Computed values

VAg2 in P6/mmm by PBEsol+DMFT (remark: not the ground state) -> computed bandgap energy 0.00 eV
W$_2$TaB$_6$ in R$\bar{3}$m, No. 166 by hybrid DFT (HSE06) -> computed bandgap energy 0.00 eV
Hf8Ir2AgAu in I4/mmm by HSEsol -> computed bandgap energy 0.00 eV
ordered Sn$_{0.1}$Ge$_{0.2}$Si$_{0.7}$ in R3m, No. 160 by r2SCAN+rVV10 (remark: doubtful: the gap is so narrow that the bands may be crossed or inverted) -> computed bandgap energy 0.12 eV
GaCuMg in P$\bar{6}$2m, No. 189 by HSEsol+SOC -> computed bandgap energy 0.00 eV
InBaAs in P3m1, No. 156 by r2SCAN0 -> computed bandgap energy 1.59 eV
ordered LaP$_{0.75}$Sb$_{0.25}$ in Cmmm, No. 65 by DFT (r2SCAN) -> computed bandgap energy 0.00 eV
InAgSe$_2$ in P3m1, No. 156 by hybrid DFT (HSE06) -> computed bandgap energy 0.00 eV [observed: InAgSe2 (chalcopyrite, I-42d): band gap = 1.24 eV]
TlNO3 in R3m by rMS-RPBEl -> computed bandgap energy 3.31 eV
PdF$_4$ in Fdd2, No. 43, biaxially strained by +2.4% in the (001) plane by DFT (r2SCAN) -> computed bandgap energy 1.24 eV
InScO$_3$ in Pnma, No. 62 by DD-PBE0 -> computed bandgap energy 4.94 eV
CaAs$_2$O$_6$ in C2/m, No. 12 by optPBE-vdW -> computed bandgap energy 2.40 eV
4H-SnS2 in P63mc by r2SCAN0 -> computed bandgap energy 3.02 eV [observed: band gap = 2.22 eV (4-layer polytype, optical absorption)]
HgSiN$_2$ in I$\bar{4}$2d, No. 122 by DD-RSH-CAM -> computed bandgap energy 1.87 eV
Ti$_2$N in Pmmn, No. 59, with the lattice vectors of Mo$_2$N by HSEsol -> computed bandgap energy 0.00 eV
SrBa$_2$Sb$_2$ in P$\bar{3}$m1, No. 164, with the lattice vectors of Ba$_2$SrBi$_2$ by hybrid DFT (HSE06) -> computed bandgap energy 0.87 eV